DFT results

Formula	Symmetry	Theory	Calculated smallest direct band-gap energy E<sub>g</sub>,dir [eV]	Calculated energy gap including spin-orbit interaction [eV]	measured
Y<sub>3</sub>InO<sub>6</sub>	Ia-3	DFT-HSE06	4.06	3.99	Y1.5In0.5O3 (alloy, Ia-3): band gap 4.7 eV (film, UV-vis transmission)